- MgHg3Zn2S2Se4 in P1: DFT (PBEsol) mean atomic volume 24.8 A^3/atom
- FeSnSi in I4/mmm: GAM near-Fermi-level density of states (DOS, window half-width ≈ 0.4 eV) 0.613 states/eV per atom, electron spin polarization in an energy window around EF -37.03 %, ω_max(Γ) of the simulation cell 416.9 1/cm, maximum local spin moment 1.344 μB
- VTiSiC3 in P3m1: vdW-DF3-opt1 theoretical bandgap 0.00 eV
- Ta3VO10 in P1: DFT (r2SCAN) formation energy -2.91 eV per atom
- beta-Sn3N4 in P63/m: DFT (r2SCAN) density 5.859 g/cc, mean nearest-neighbour distance 2.032 angstrom, a-axis length 8.857 angstrom, lattice parameter c 3.439 angstrom, average distance from the Sn site to its 4 nearest neighbors 2.041 angstrom; vs experimental value: Sn3N4 (γ, spinel, Fd-3m): density = 7.42 g/cm³
- Mg3Te2S in Cc, -0.75% biaxial strain in the (001) plane: DFT (r2SCAN) mean atomic volume 29.3 A^3/atom
- M-type LuTaO4 in C2/c, -1.6% biaxial strain in the (001) plane: DFT (PBEsol) (remark: without LO-TO splitting) highest optical phonon frequency at Γ 823 1/cm
- Ca2Mg3Cu in R-3m: DFT (PBEsol) resistivity ρ at 300 K 14.9 μΩ cm
- CoAsO4 in C2/m, +1.2% biaxial strain in the (100) plane: MGGAC theoretical direct band gap 2.707 eV
- rock-salt GaN in Fm-3m: DFT (r2SCAN) (remark: without LO-TO splitting) highest optical phonon frequency at Γ 264 1/cm; vs experimental value: GaN (F-43m): highest zone-centre phonon = 552 cm⁻¹
- FeCo3Ni2Zn2N2 in Fmmm: PET-OMat-S (machine-learned potential) (remark: doubtful: the cell and its end members may not have kept one structure) excess enthalpy over a mechanical mixture of P4/mmm Fe2NiZnN and P4/mmm Co2NiZnN 1.811 meV atom⁻¹
- Ag2CdGeTe2Se2 in C2: DFT (PBEsol) (remark: without LO-TO splitting) highest optical phonon frequency at Γ 248 1/cm
- CdGaAlSTeSe2 in P1: DFT (r2SCAN) static εr 9.3
- SrAu2Al3 in P6/mmm: DFT (PBEsol) lowest optical phonon frequency at Γ (imaginary shown as negative) 82.20 1/cm, basal-plane resistivity due to electron-phonon scattering at 300 K 15.17 μΩ cm, phonon-limited resistivity along the c axis at 300 K 9.356 μΩ cm, e-ph coupling constant 0.440, mean free path of electrons at 300 K 11.81 nm
- CsKRb2Na4Te4 in I4mm: DFT (PBEsol) lowest optical phonon frequency at Γ (imaginary shown as negative) 44.75 1/cm, relative permittivity εr (electronic contribution, averaged over directions) 4.387, directionally averaged long-wavelength refractive index 2.094, Δn (ne − no) -0.024
- YInSbAsO8 in I-4m2: DFT (r2SCAN) lowest optical phonon frequency at Γ (imaginary shown as negative) 63.65 1/cm, relative permittivity εr (electronic contribution, averaged over directions) 3.764, directionally averaged long-wavelength refractive index 1.940, Δn (ne − no) 0.135